Calculated properties

(110)-oriented As1 Cu1 Na2 surface [Cmcm], terminated by Na over As, from the bulk band edges; r2SCAN; E_vac − E_CBM 2.0 eV
(100)-oriented As4 Co1 Ni1 surface [P2/m], terminated by a half layer of Ni over As; r2SCAN; E_vac − EF 4.7 eV
B2 Ba1 O7 Sb2 [R32], point defect O_i; r²SCAN with HSE06 band edges (remark: further charges may be stable); (0/2-) defect level above the top of the valence band 2.75 eV; (0/2-) defect level below the bottom of the conduction band 0.83 eV
BaZrN2 [P4/nmm]; r2SCAN; calculated lowest direct bandgap 1.47 eV; vs measured: smallest direct gap = 1.99 eV (298 K, diffuse reflectance)
(010)-oriented C5 Ca4 Ni3 surface [C2/m], terminated by C5 Ca4 Ni3 over C5 Ca4 Ni3; r2SCAN; directionally averaged tensile surface stress 0.1 N/m
hexagonal La2O3 [P-3m1], N on O's site next to Y on La's site; HSE06; (0/-) defect level above the top of the valence band 2.36 eV; (0/-) defect level below the bottom of the conduction band 2.95 eV
(110)-oriented Gd2 Ni1 O4 surface [I4/mmm], terminated by a half layer of O over Gd2NiO2, from the bulk band edges; r²SCAN+U; ionisation energy 5.0 eV
Ca2 O8 Ti3 [C2/m], point defect Ca_Ti, 4h position, fractional coordinates 0, 0.27, 0.5, optimal growth conditions for forming this defect; r²SCAN with HSE06 band edges (remark: further charges may be stable); defect formation energy of the -1 charge state for EF at the valence band edge 5.59 eV; defect formation energy of the -2 charge state for EF at the valence band edge 6.76 eV